When Be3ZnSeTe3 [Pmm2] is calculated with HSE06, the calculated band gap is 2.21 eV.
We ran HSE06 on a (100)-oriented HgS3Se2Zn4 surface [Imm2] (3.9 Å film) and found that its electron affinity is 3.38 eV.
We ran PBEsol+DMFT on the (100) surface of Cu2InFeSe4 [I-42m] (5.6 Å film) and found that its largest lasting moment of a d shell in the paramagnet is 2.624 μB and its largest instantaneous moment of a d shell is 2.888 μB.
We ran r²SCAN on a silver-on-rhodium substitution (next to 1 Co and 6 La) in CoLa6PtRh2 [R3] (1 in 8) and found that its substitution energy is 1.59 eV.
We ran HSE06 on CrRu4Ti3 [P4/mmm] and found that its calculated band gap is 0.00 eV.
When Gd3FeAlS7 [P63] is calculated with HSE06, the largest spin moment on one atom is 6.864 μB.
We ran PBEsol on a (001) film of Mn2Zn5 (about 10 Å thick ({11-23} on the underlying hexagonal axes)) (remark: not the ground state) and found that its calculated band gap is 0.00 eV.
We ran PBEsol on a nickel-on-iron substitution in FeHf4Pt [P4/mcc] (1 in 4) and found that its density of states within about 0.4 eV of the Fermi level is 1.117 states/eV per atom.
When CdMg2Se4TeZn2 [Cm] is calculated with PBEsol, the density is 4.652 g/cm³, the mean distance to the nearest neighbour is 2.525 Å, the lattice constant a is 34.59 Å, the lattice constant b is 4.187 Å, the lattice constant c is 7.265 Å and the β of the conventional cell is 93.98 °.
We ran PBEsol on Al2SSeTe [Cc] (remark: doubtful) and found that its mean electron effective mass is 0.39 m_e.
When Ir substituting for Co in RhCo3 [P63/mmc] (1 in 18) is calculated with HSE06, the density of states within about 0.4 eV of the Fermi level is 0.410 states/eV per atom, the spin polarisation near the Fermi level is -41.52 %, the net spin moment of the cell is 40.37 μB and the largest spin moment on one atom is 2.226 μB.
We ran LDA on a neutral missing tantalum atom (site 1 of 4) in C6NbTa4V [P3m1] (48-atom cell) and found that its density of states within about 0.4 eV of the Fermi level is 0.349 states/eV per atom.
We ran MACE-MPA-0 (machine-learned potential) on YFe4P12 [Im-3] and found that its bulk modulus is 178 GPa. In experiments on it, the bulk modulus is 144 GPa (synchrotron powder XRD in diamond anvil cell to 10 GPa).
We ran LDA on a neutral missing nickel atom (4-fold site) in AgNi5Te8 [I-4m2] (28-atom cell, from the pure elements) and found that its formation energy is 0.12 eV.
We ran MACE-MPA-0 (machine-learned potential) on a zinc-on-bismuth substitution (site 3 of 4) in Bi4O11Ta2 [P-1] (1 in 8) and found that its substitution energy is 0.86 eV.
When Ir3PdPt2 [P-1] is calculated with r²SCAN, the density of states within about 0.4 eV of the Fermi level is 1.200 states/eV per atom.